Simulation summary

Within PET-OMat-S (machine-learned potential), SrMn2F6 (P-31m) is found to have a volume per atom of 15.9 Å³ per atom. Nb6MoMn (Cmmm) was studied in DFT (r2SCAN), where its volume per atom equals 16.7 Å³ per atom. BaSr5ZrO8 (Immm) was studied in SevenNet-l3i5 (machine-learned potential), where its volume per atom equals 18.5 Å³ per atom. Within MACE-MPA-0 (machine-learned potential), RbLiZnTe2 (I-4m2) is found to have a volume per atom of 31.3 Å³ per atom. Within DFT (r2SCAN), ZnCuS2 (P-4m2) is found to have a volume per atom of 18.4 Å³ per atom. Within MACE-MPA-0 (machine-learned potential), Pt2Ni3Cu (P4/mmm) is found to have a volume per atom of 12.8 Å³ per atom. Within DFT-PBEsol, SrLa3Pd4As4 (C2/m) is found to have a volume per atom of 21.9 Å³ per atom. Zn3HgSe2Te2 (Amm2) was studied in DFT (r2SCAN), where its volume per atom equals 27.1 Å³ per atom. Within rVV10, Ta4C2Se3S (Pm) is found to have a volume per atom of 17.6 Å³ per atom. Within DFT (r2SCAN), spinel CdAl2O4 is found to have a volume per atom of 10.5 Å³ per atom. Within HISS, Co2Ni2InSnSb2 (Pmm2) is found to have a volume per atom of 16.4 Å³ per atom. Ba2H3I (P-3m1) was studied in DFT (r2SCAN), where its volume per atom equals 23.7 Å³ per atom. Within MACE-MPA-0 (machine-learned potential), BaHfAsPO8 (Cm) is found to have a volume per atom of 16.0 Å³ per atom. Zn3CdHg4Te8 (Cm) was studied in Stillinger-Weber (force field), where its volume per atom equals 31.6 Å³ per atom. Sr4Po3S (Pm-3m) was studied in DFT (r2SCAN), where its volume per atom equals 37.4 Å³ per atom. Within DFT (r2SCAN), ScZr2Zn6 (P6/mmm) is found to have a volume per atom of 17.1 Å³ per atom. Within DFT-PBEsol, Mn2IrO4 (Cmmm) is found to have a volume per atom of 10.9 Å³ per atom. Within DFT-PBEsol, MnP-type FeAs (Pnma) (remark: not the ground state) is found to have a volume per atom of 12.8 Å³ per atom. In the lab, it shows a volume of 13.82 Å³/atom (diffraction). Within DFT (r2SCAN), Ta6Mo5Co (Immm) is found to have a volume per atom of 16.2 Å³ per atom. LaYBi (I4/mmm) was studied in DFT-PBEsol, where its volume per atom equals 29.7 Å³ per atom. Y5InAl4 (P4/mmm) was studied in DFT-PBEsol, where its volume per atom equals 23.2 Å³ per atom. Ba3La6CoCu2 (P-31m) was studied in HISS, where its volume per atom equals 41.1 Å³ per atom. Ca2Ag7AuP4 (Pm) was studied in DFT-PBEsol, where its volume per atom equals 18.0 Å³ per atom. Within DFT-PBEsol, W2MoPd (P4/nmm) is found to have a volume per atom of 15.3 Å³ per atom. In8Al4P6Sb3As3 (Cm) was studied in DFT-PBEsol, where its volume per atom equals 26.4 Å³ per atom. LaSeO3F (P-1) was studied in hybrid DFT (HSE06), where its volume per atom equals 19.6 Å³ per atom. VS2 (P4_2/mnm) was studied in DFT-PBEsol, where its volume per atom equals 16.7 Å³ per atom. Within DFT (r2SCAN), Cu3AsS4 (P-43m) is found to have a volume per atom of 18.2 Å³ per atom. Experimentally, Cu3AsS4 (Pmn21) has a volume of 18.27 Å³/atom (diffraction). Li4MgZnCd2As4 (I-42m) was studied in hybrid DFT (HSE06), where its volume per atom equals 19.5 Å³ per atom. Sc4Pd2AuIn (R-3m) was studied in DFT (r2SCAN), where its volume per atom equals 19.4 Å³ per atom. BaCa6 (R-3) was studied in AM05, where its volume per atom equals 41.9 Å³ per atom. Within DFT (r2SCAN), Ag2Au2Sn (Cm) is found to have a volume per atom of 18.6 Å³ per atom.